* sodium bifluoride [R3̄m, rhombohedral]: HSE06+D3(BJ) calculated energy band gap 9.29 eV
* wurtzite boron nitride: revPBE+D3(BJ) calculated energy band gap 5.22 eV [experiment: BN (hexagonal, P63/mmc): band gap = 6.4 eV (approximate)]
* cubic aluminum arsenide, uniaxially strained by -2.4% along [110]: HSE06 calculated energy band gap 1.91 eV [experiment: unstrained AlAs (zincblende, F-43m): band gap = 2.13 eV (300 K, indirect)]
* cubic diamond (carbon), at 10 GPa: GW (G0W0 from PBE) calculated energy band gap 5.60 eV [experiment: C (diamond, Fd-3m) at ambient pressure: band gap = 5.5 eV (298 K)]
* ScAlN₂ (scandium aluminum nitride) [R3m, rhombohedral], uniaxially strained by +1.6% along [11̄00]: LDA calculated energy band gap 2.81 eV
* wurtzite silicon carbide: PBEsol0 calculated energy band gap 3.86 eV [experiment: band gap = 3.3 eV (2H, indirect)]
* Zr₂InN (zirconium indium nitride) [P6₃/mmc, hexagonal]: r²SCAN calculated energy band gap 0.00 eV
* wurtzite ZnS [P63mc], at 4 GPa: GW (G0W0 from PBEsol) calculated energy band gap 3.64 eV [experiment: ZnS (2H, P63mc) at ambient pressure: band gap = 3.91 eV (2 K, gap at Gamma)]
* InAlN2 [R3m]: GLLB-SC calculated energy band gap 1.88 eV [experiment: Al0.5In0.5N (alloy, wurtzite, P63mc): optical gap = 2.56 eV (film, sputtered on sapphire, degenerate n-type 10^20-10^21 cm-3, Burstein-Moss shifted)]
* InGaN₂ (indium gallium nitride) [R3m, rhombohedral], uniaxially strained by +2.4% along [0001]: LDA (remark: doubtful: the gap is so narrow that the bands may be crossed or inverted) calculated energy band gap 0.13 eV [experiment: In0.5Ga0.5N (alloy, wurtzite, P63mc): band gap = 1.75 eV (film, 295 K, optical absorption)]